First-principles data

Q: What does HSEsol give for tetragonal Ba2SrHf3O9 (P4mm, #99) (constrained to the Ba2SrTi3O9 lattice)?
A: The theoretical bandgap energy is 5.05 eV.

Task: estimate the PET-OMAD-S (machine-learned potential) result for SnGe2Te3 (Cm).
Answer: average volume per atom 27.6 Å³/atom

Task: estimate the PBE+D3(BJ) result for orthorhombic W2MoVS8 (Pmm2, #25) ([001] axis strained uniaxially by +2%).
Answer: theoretical bandgap energy 0.00 eV

Q: What does PET-OMAD-S (machine-learned potential) give for stumpflite (PtSb) (ε_biax = -2% in the (0001) plane)?
A: The average volume per atom is 20.2 Å³/atom.
Experiment gives unstrained PtSb (P63/mmc) a volume of 20.10 Å³/atom (diffraction).

Q: What does PBE give for Cd2MnZnSe4 (Cm)?
A: The enthalpy of formation is -0.58 eV per atom.

Task: estimate the PBEsol result for triclinic La3Y3TaNbO14 (P1, #1) (ε_biax = -0.8% in the (001) plane).
Answer: maximum first-shell O–neighbour separation r_max 2.439 Å and out-of-plane strain ε⊥ for the (001) orientation 0.486 %

Q: What does SevenNet-0 (machine-learned potential) give for InScO3 (P3m1)?
A: The average volume per atom is 12.3 Å³/atom.

Q: What does r²SCAN give for trigonal GeSi2 (P-3m1, #164) (ε_biax = +1% in the (0001) plane)?
A: The conduction-band effective mass is 0.28 mₑ.

Task: estimate the PBE result for tetragonal Fe2IrPd5 (I4/mmm, #139) (under 8 GPa pressure).
Answer: average volume per atom 14.0 Å³/atom

Q: What does PBEsol give for tetragonal KCuVN2 (P-4m2, #115) (ε_biax = -0.5% in the (001) plane)?
A: The cell length a is 3.473 Å, the lattice parameter c is 6.158 Å, the mass density is 4.060 g/cm³, the average nearest-neighbor distance is 2.129 Å, the shortest N–neighbor distance in the first coordination shell is 1.972 Å and the maximum first-shell N–neighbour separation r_max is 1.972 Å.

Task: estimate the PBE result for Y6ScGaN8 (C2/m) (+0.5% uniaxial strain along [001]).
Answer: theoretical bandgap energy 0.39 eV

Task: estimate the r²SCAN result for Sc2InGaO6 (R3) (+0.5% biaxial strain in the (0001) plane).
Answer: conduction-band effective mass 0.43 mₑ

Task: estimate the modified Tersoff (force field) result for open-framework Si (Si24) (Cmcm, #63).
Answer: energy per atom referenced to the C2/m structure 41.93 meV per atom

Q: What does PBEsol give for trigonal Ta2W3CN4 (P3m1, #156)?
A: The theoretical bandgap energy is 0.00 eV.

Q: What does PBEsol give for cubic Cs2FeCdSi6N6 (Fm-3m, #225) (remark: doubtful: it includes the strain energy of another functional's geometry)?
A: The enthalpy of formation is 0.44 eV per atom.

Q: What does PBE give for orthorhombic Hf3CoNiSi3 (Amm2, #38)?
A: The cell length a is 12.84 Å, the unit-cell parameter b is 3.829 Å, the lattice parameter c is 9.928 Å, the mass density is 10.03 g/cm³, the average nearest-neighbor distance is 2.454 Å and the shortest Hf–neighbor distance in the first coordination shell is 2.674 Å.

Q: What does PBE give for cubic PbCaNbSnO6 (F-43m, #216)?
A: The DOS within ~0.2 eV of EF is 0.508 states/eV per atom.

Task: estimate the PBEsol result for Ti3NbO8 (Immm).
Answer: enthalpy of formation -2.99 eV per atom

Task: estimate the PBEsol result for tetragonal ordered Cs0.5Rb0.5PbBr3 (P4/mmm, #123).
Answer: conduction-band effective mass 0.19 mₑ

Q: What does LDA give for TbCdAs (P-6m2) (remark: doubtful)?
A: The DOS within ~0.2 eV of EF is 1.958 states/eV per atom.

Task: estimate the LAK result for rhombohedral Pb3CdSe4 (R-3m, #166) (remark: doubtful: it includes the strain energy of another functional's geometry).
Answer: enthalpy of formation -0.68 eV per atom

Q: What does PBEsol give for rhombohedral Li4NCl (R-3m, #166) (ε_biax = -1% in the (0001) plane)?
A: The out-of-plane strain ε⊥ for the (0001) orientation is 0.425 %.

Task: estimate the PET-OMat-S+D3(BJ) (machine-learned potential) result for trigonal ordered WS0.75SeTe0.25 (P3m1, #156).
Answer: enthalpy of formation -0.62 eV per atom

Q: What does PBE+D4 give for trigonal ordered In0.5Ga0.5S0.25Se0.75 (P3m1, #156) (+2% (0001) biaxial strain, out-of-plane dimension fixed)?
A: The strain-induced change in total energy is 6.313 meV per atom and the mean biaxial stress (tension positive) is 1.840 GPa.